Compound; Space group; Case; Functional; Remark; Result; measured
CrPt2Al; P4/mmm; neutral Cr-on-Pt antisite, 32-atom cell, from the pure elements; PBEsol; doubtful; E_form 0.98 eV; -
Nb1 S7 Se1 Sn3; P3m1, No. 156; Bi atom occupying a Sn lattice site (site 3 of 3), 1/9 substitution; r2SCAN+SOC; doubtful: it includes the strain energy of another functional's geometry; substitutional energy 1.79 eV; -
Cu5 Pt1 Sc6(010); Cmmm, No. 65; 6.8 Å thick film; r2SCAN+SOC; doubtful: it includes the strain energy of another functional's geometry; surface energy σ 1.47 J m-2; -
Co4 Fe1 Hf2 Ni2; C2, No. 5; -; PBEsol+DMFT; -; "largest long-lived d-shell local moment in the paramagnetic state 1.412 μ_B; max. d-shell μ_inst 2.143 μ_B; ratio of the quasiparticle effective mass to the band mass 2.107"; -
RbMgSb; P4/nmm; (100) surface, 12.1 Å film; r2SCAN+D3(BJ); -; E_vac − E_CBM 2.35 eV; -
Ni3Al2; Fdd2; -; EAM (force field); -; lowest zone-center optical phonon frequency (negative if imaginary) 71.21 cm^-1; -
V3FeGaSe8; R3m; neutral Se vacancy (next to 1 Fe and 2 V), 26-atom cell; PBEsol; -; "DOS within ~0.4 eV of EF 0.480 states/eV per atom; degree of spin polarisation around EF 5.26 %; net spin magnetisation per cell 8.003 μ_B; highest spin moment of any atom 1.486 μ_B"; -
Ge1 Hf2; I4/mcm, No. 140; -; SevenNet-0 (machine-learned potential); -; heat of formation -0.66 eV per atom; -
Ir3 Si1; I4/mcm, No. 140; Ge atom occupying a Si lattice site, doped with 12.5% germanium; r2SCAN; -; DOS within ~0.4 eV of EF 0.544 states/eV per atom; -
Mo2 Se3 Te1; P3m1, No. 156; Zr atom occupying a Mo lattice site (next to 3 Se and 3 Te), 1/8 substitution; LDA; doubtful: the moment doesn't fit the electron count, so bands are partly filled on this k-mesh; "net spin magnetisation per cell 1.504 μ_B; highest spin moment of any atom 0.306 μ_B"; -
Cd1 Mg2 N2(110); I4/mmm, No. 139; 6.6 Å thick film; LDA; -; E_vac − E_CBM 3.89 eV; -
Mo1 S3 Te1 W1; Pm, No. 6; sheet, N = 2 layers; HSE06+D3; -; "average nearest-neighbour interatomic distance 2.434 Å; thickness t measured between outermost atomic centres 10.19 Å; average interlayer spacing 6.952 Å"; -
Ca1 Ga4 O7; C2/c, No. 15; Mo atom occupying a Ga lattice site (site 2 of 2), 1/16 substitution; r2SCAN; -; net spin magnetisation per cell 1 μ_B; -
Ba1 Ca3 Ge2(110); Pmc21, No. 26; 8.6 Å thick film; r2SCAN+D3(BJ); -; surface energy σ 0.82 J m-2; -
Sc7Rh2Se2; -; (010) film, about 14 Å thick (on the ordered crystal's own axes); PBEsol; -; work function 3.88 eV; -
Ag1 Cd2 Ga1 S4(100); I-42m, No. 121; 5.7 Å thick film; HSE12; -; calculated electronic band gap 2.82 eV; bulk Ag1 Cd2 Ga1 S4 (Pmn21): band gap = 2.28 eV (single crystal, 297 K, optical absorption edge)
Y2Pd9Te; P4/mmm; Zr substituting for Y, 1 in 4; HSE06; -; DOS within ~0.4 eV of EF 0.324 states/eV per atom; -
In2 La3; Immm, No. 71; -; r2SCAN; -; "a 5.324 Å; b 7.433 Å; c-axis length 8.144 Å; mass density 6.661 g/cm3; average nearest-neighbour interatomic distance 3.137 Å; shortest nearest-neighbor distance 2.961 Å"; -
C1 Cr1 N3 Ti3; R3m, No. 160; neutral N monovacancy (site 2 of 3), 32 atoms/cell; HSE06; -; "DOS within ~0.4 eV of EF 0.227 states/eV per atom; degree of spin polarisation around EF -25.24 %; net spin magnetisation per cell 8.909 μ_B; highest spin moment of any atom 2.457 μ_B"; -
Hf2 Mg3; R-3m, No. 166; -; r2SCAN; -; "a 3.194 Å; c-axis length 38.45 Å"; -
In2S; P31m; (10-10) surface, 22.8 Å film; BEEF-vdW; -; ionisation energy 3.74 eV; -
In3Ga2P5; Imm2; (010) surface, 10.1 Å film; HSEsol; -; E_vac − E_CBM 3.76 eV; -
As1 Be1 P1 Sn1; Cc, No. 9; neutral As monovacancy, 32-atom supercell, elemental reference states; HSE06; doubtful: it includes the strain energy of another functional's geometry; E_form 2.36 eV; -
Mo2 S6 W1; Cm, No. 8; sheet, N = 4 layers; r2SCAN+D3(BJ); doubtful; E_vac − E_CBM 4.55 eV; -